DFT results

[AM05] Hg3Zn5S8 [P3m1], +3% biaxial strain in the (0001) plane, other dimensions held: calculated band gap = 0.65 eV
[TPSS] CdS [P6_3/mmc, no. 194]: calculated band gap = 0.91 eV [lab value: CdS (phase not stated): band gap = 2.4 eV (bulk crystal)]
[PBEsol] CrLaGe3 [P6_3/mmc, no. 194], -3% biaxial strain in the (0001) plane, other dimensions held: calculated band gap = 0.00 eV [lab value: unstrained CrLaGe3 (hexagonal, P63/mmc): band gap = 0 eV (metallic, no gap)]
[SCAN] Ag3Cu3Sn2 [Pm]: calculated band gap = 0.00 eV
[HSE06] NiHgF3 [Pm-3m]: calculated band gap = 0.00 eV
[PBEsol0] HfO2 [Pbca, no. 61]: calculated band gap = 6.66 eV [lab value: HfO2 (phase not stated): band gap = 5.68 eV]
[PBE] AlGa2In3N6 [Cm, no. 8], +1% uniaxial strain along [001]: calculated band gap = 0.52 eV
[HSEsol] Ga3LuO6 [Cm, no. 8]: calculated band gap = 3.82 eV
[GW (G₀W₀@PBE)] Sn2LaKO6 [P4/mmm, no. 123], +2% biaxial strain in the (110) plane: calculated band gap = 1.94 eV
[HSE06] ordered Hf0.25Ti0.75O2 [C222, no. 21], +2.25% uniaxial strain along [100]: calculated band gap = 3.69 eV
[PBE] VZr2HfN4 [Pmm2, no. 25], +2.4% uniaxial strain along [010]: calculated band gap = 0.00 eV
[HSEsol] NbCuCs2Se4 [Fddd, no. 70], at 1.5 GPa: calculated band gap = 2.50 eV
[HSEsol] SnPbO3 [P4mm, no. 99]: calculated band gap = 2.62 eV [lab value: SnPbO3 (Fd-3m): band gap = 2.8 eV (powder, UV-vis diffuse reflectance)]
[LDA] ordered Sn0.25Si0.25Ge0.5 [R3m, no. 160], -2.4% uniaxial strain along [0001]: calculated band gap = 0.00 eV
[LDA] TlKTeCl6 [P4_2/mmc, no. 131], at 3 GPa: calculated band gap = 1.92 eV
[HSE06@PBE] GaInPAs [R3m, no. 160], +1% biaxial strain in the (0001) plane: calculated band gap = 0.47 eV
[WC] CoCuSi4 [R-3m], +4.5% biaxial strain in the (0001) plane: calculated band gap = 0.00 eV
[GLLB-SC] NbTaK2O6 [P4mm, no. 99], +1.5% uniaxial strain along [100]: calculated band gap = 3.59 eV [lab value: unstrained KTa0.5Nb0.5O3 (alloy): band gap = 3.6 eV]
[vdW-DF] cotunnite-type BaF2: calculated band gap = 7.05 eV [lab value: BaF2 (Fm-3m): band gap = 10.5 eV]
[PBEsol] Li3AsO4 [Pmn21], +2.4% uniaxial strain along [001]: calculated band gap = 4.20 eV
[WC] CaCu5-type Co5La, +1.5% biaxial strain in the (0001) plane: calculated band gap = 0.00 eV
[PBE] ordered AlP0.5Sb0.5 [P4/mmm, no. 123], at 3 GPa: calculated band gap = 0.00 eV
[LDA] Sb2Te3 [R-3m, no. 166], +3% biaxial strain in the (0001) plane: calculated band gap = 0.00 eV [lab value: unstrained Sb2Te3 (tetradymite, R-3m): band gap = 0.3 eV (298 K)]
[PBE] CdSnSe2 [P4/mmm, no. 123], +1.2% uniaxial strain along [001]: calculated band gap = 0.00 eV